Computed values

Q: What does r2SCAN+rVV10 give for ZnCdS2 in I-42d?
A: The density is 4.57 g/cm³, the energy above competing phases is 7 meV/atom and the cohesive energy is 3.16 eV/atom.

Task: estimate the r2SCAN+U result for MnTcO3 in R32.
Answer: density 5.93 g/cm³ and energy above competing phases 28 meV/atom

In the lab, RbMgCO3F (P-62m) shows a volume of 13.21 Å³/atom (293 K, diffraction).
Task: estimate the r2SCAN meta-GGA result for RbMgCO3F in P-62m.
Answer: volume 13.2 Å³/atom

Task: estimate the r2SCAN meta-GGA result for FeTi4B7 in Pmm2 (remark: the magnetic order is undecided).
Answer: largest atomic moment 1.54 μB, magnetisation 0.00 T, size of the spin polarisation at Fermi level 0.0 % and lead of parallel spins over the best other order -2 meV per magnetic atom

Task: estimate the r2SCAN meta-GGA result for ScFe6Ge6 in P6/mmm.
Answer: net moment 0.00 μB/atom

Q: What does DFT (PBE) give for Al2Au2K in I4/mmm?
A: The calculated band gap is 0.00 eV.

Task: estimate the r2SCAN meta-GGA result for PtMgCa in Pnma.
Answer: net moment 0.00 μB/atom

Task: estimate the r2SCAN meta-GGA result for Os2AlO6 in P21/m.
Answer: volume 9.9 Å³/atom